First-principles data

Q: What does HSE06 give for MgPd4Zn2Ga (space group P4/mmm)?
A: The average volume per atom is 14.6 Å³ per atom.

Task: estimate the PBEsol result for Al6NP4As (space group P3m1).
Answer: calculated energy gap 0.22 eV

Q: What does PBEsol give for LiMgTlO3 (space group Imm2, no. 44)?
A: The calculated smallest valence-to-conduction band gap at the same k-point is 1.423 eV.

Q: What does LDA give for BaMnSnSb (space group Cmcm, no. 63)?
A: The magnetization M is 0.91 Bohr magnetons per atom.

Q: What does r²SCAN give for Zr2As2S (space group I4/mmm, no. 139)?
A: The crystal density is 3.714 g/cc, the average nearest-neighbor distance is 2.493 angstrom, the unit-cell parameter a is 5.138 angstrom, the unit-cell parameter c is 12.34 angstrom and the mean distance d_avg of the 4 nearest atoms from the As site is 2.664 angstrom.

Task: estimate the PET-OMAD-S (machine-learned potential) result for Ba2Rh2Si3Ge3 (space group C2) (-2.25% uniaxial strain along [001]).
Answer: lowest optical phonon frequency at Γ (imaginary shown as negative) 79.74 1/cm

Q: What does PBEsol give for Pb3SnSe2S2 (space group C2/m, no. 12)?
A: The Voigt–Reuss–Hill shear modulus is 30.55 GPa, the Hill-averaged Young's modulus is 77.58 GPa, the frequency of the highest optical mode at Γ in the computed cell is 197.4 1/cm, the alloy formation enthalpy from the C2/m parent compounds Pb3SnS4 and Pb3SnSe4 is 6.599 meV atom⁻¹, the VRH Poisson's ratio is 0.270 and the polycrystalline longitudinal sound velocity is 3.583 km s⁻¹.

Q: What does PBEsol give for body-centered cubic lithium?
A: The N(E) within ~0.4 eV of EF is 0.486 states/eV per atom, the Drude ħω_p (rms average over x, y and z) is 6.710 eV and the ρ × λ (directional average) is 9.442 10⁻¹⁶ Ω m².
In experiments on it, the plasma energy is 6.4 eV (Drude fit to optical data).